{"compound": "CuPtO3", "space_group": "P-1", "method": "r²SCAN+U", "energy of formation [eV per atom]": -0.70}
{"compound": "famatinite (Cu3SbS4)", "method": "HSE06+D3", "energy of formation [eV per atom]": -0.30, "measured": "formation enthalpy -248 kJ/mol (powder, 298 K, EMF)"}